ordered Mg0.5Cd0.25Zn0.25O (P3m1, #156), at 3 GPa by r2SCAN => mean electronic relative permittivity 3.681
AuPdSn8 (C222, #21), +1.5% biaxial strain in the (001) plane, other dimensions held by PBE => energy relative to the unstrained cell 3.637 meV/atom, mean in-plane stress, positive in tension 1.687 GPa
ordered Ga0.75Al0.25N (Cm, #8), +1% biaxial strain in the (001) plane by PET-OMat-S+D3(BJ) (machine-learned potential) => energy relative to the unstrained cell 2.349 meV/atom, mean in-plane stress, positive in tension 3.272 GPa
ordered WSe0.5Te1.5 (P3m1, #156) by PBE+D3(BJ) => volume 23 Å³/atom
CuAu-ordered AlGaN2 (P-4m2), -1% biaxial strain in the (001) plane by r²SCAN+D3(BJ) => energy relative to the unstrained cell 1.987 meV/atom, mean in-plane stress, positive in tension -2.988 GPa
Al3Sb2As (P3m1) by PBEsol => bulk modulus 58 GPa
AlInN3Sc (P3m1, #156) by PET-MAD-S 1.6 (machine-learned potential) => bulk modulus 217 GPa
ZrTiO4 (P4/nbm) by PBE => mean electron mass 3.18 m_e
hexagonal graphite (carbon), -0.8% biaxial strain in the (0001) plane by GFN1-xTB (tight binding) (remark: without LO-TO splitting) => top optical phonon 1556 cm-1; vs observed: unstrained C (graphite, P63/mmc): highest zone-centre phonon 1587 cm⁻¹ (single crystal, E1u mode, infrared-active)
HfO8Si2Sn (I-4, #82) by LAK => mean electron mass 0.50 m_e
gallium monophosphide by LDA => mean electronic relative permittivity 11.36, long-wavelength refractive index (mean over directions) 3.370, birefringence (extraordinary less ordinary index) 0.000; vs observed: electronic permittivity 8.8 (cubic), refractive index 3.31 (visible)
Hg2SeTe (P3m1) by PBEsol => energy of formation -0.2 eV/atom
PbGeCSi (P3m1), at 6 GPa by rev-vdW-DF2 => density of states within about 0.4 eV of the Fermi level 0.212 states/eV per atom
InGaY2N4 (P-42m) by GLLB-SC => calculated band gap 1.6 eV
ordered In0.75Ga0.25As (P-43m, #215) by PBE => lattice constant a 6.078 Å, density 5.278 g/cm³, mean distance to the nearest neighbour 2.580 Å, shortest distance from In to its first shell of neighbours 2.669 Å, longest distance from In to its first shell of neighbours 2.669 Å
Na2In2GeS6 (Cc), +1.6% uniaxial strain along [001] by PBEsol+D3(BJ) => calculated smallest direct gap 2.276 eV; vs observed: unstrained Na2In2GeS6 (Cc): band gap 3.17 eV (powder, 298 K, UV-vis diffuse reflectance)
NaLiNb2O6 (R3), +0.8% biaxial strain in the (0001) plane by PBE => lattice constant a 5.365 Å, lattice constant c 15.05 Å, density 4.140 g/cm³, mean distance to the nearest neighbour 1.979 Å, shortest distance from Li to its first shell of neighbours 2.251 Å, longest distance from Li to its first shell of neighbours 2.341 Å
PbCo2ZrO6 (P4/mmm) by PBE (remark: doubtful) => net moment 0.0 μB/atom
Ge3Si2Sn (P3m1, #156), -0.5% uniaxial strain along [0001] by GFN1-xTB (tight binding) (remark: without LO-TO splitting) => top optical phonon 352 cm-1
S2SeTe3Zn6 (P31m, #157), -0.8% biaxial strain in the (0001) plane by Stillinger-Weber (force field) (remark: without LO-TO splitting) => top optical phonon 418 cm-1
ordered GaP0.875As0.125 (R3, #146) by PBE => calculated smallest direct gap 0.195 eV
Bi2CaO4 (Cmcm, #63) by PBE (remark: without LO-TO splitting) => top optical phonon 487 cm-1
AlAs2HfTl (P-4m2, #115) by WC => density of states within about 0.2 eV of the Fermi level 0.680 states/eV per atom
CuAlCr4S8 (F-43m), +1.5% biaxial strain in the (001) plane by PBE (remark: without LO-TO splitting) => top optical phonon 389 cm-1